r2SCAN+rVV10 predicts that the barium copper telluride BaCu2Te2 [Fddd] has a formation energy of -0.79 eV per atom. DFT-r2SCAN gives Ti7Ga3 intermetallic [C2/m] a formation energy of -0.36 eV per atom. DFT-r2SCAN gives Y5Sn3 intermetallic [P6_3/mcm] a formation energy of -0.87 eV per atom. Experiment gives it a formation enthalpy of -582.4 kJ/mol (calorimetry). r2SCAN+rVV10 gives KNbOBr2Cl2 [C2] a formation energy of -1.90 eV per atom. r2SCAN+rVV10 predicts that the potassium calcium lanthanum chloride KCaLaCl6 [P-31c] has a formation energy of -2.67 eV per atom. DFT-r2SCAN gives yavapaiite-type BaGe(PO4)2 a formation energy of -2.56 eV per atom. r2SCAN+rVV10 predicts that Tl3YSb2Se6 [C2/m] has a formation energy of -0.79 eV per atom. DFT-r2SCAN predicts that Hf2Ta2Ir intermetallic [I4/mmm] has a formation energy of -0.41 eV per atom. r2SCAN+U predicts that the uranium plutonium chloride UPuCl6 [R-3] has a formation energy of -2.31 eV per atom. r2SCAN+rVV10 predicts that Sb2Se [C2/m] has a formation energy of -0.08 eV per atom. DFT-r2SCAN predicts that Ti4NbGe3 [I4/mcm] has a formation energy of -0.68 eV per atom. r2SCAN+rVV10 predicts that Tl5Sb2Br12 [C2/m] has a formation energy of -0.73 eV per atom.